First-principles data

We ran r²SCAN on K$_2$Cu$_2$HfTe$_4$ (C2/m, no. 12) and found that its formation energy from the elements is -0.84 eV per atom. We ran r²SCAN on Dy$_2$O$_3$ (P4$_2$/nmc, no. 137) and found that its formation energy from the elements is -3.85 eV per atom. When Dy2O3 (Ia-3) is measured, the formation enthalpy is -1864 kJ/mol (powder, 298 K, solution calorimetry). We ran HSE on LiCuMgSnS$_4$ (Pc, no. 7) and found that its formation energy from the elements is -0.95 eV per atom. We ran r²SCAN on Sc$_2$NbAlC$_2$ (P6$_3$/mmc, no. 194) and found that its formation energy from the elements is -0.67 eV per atom.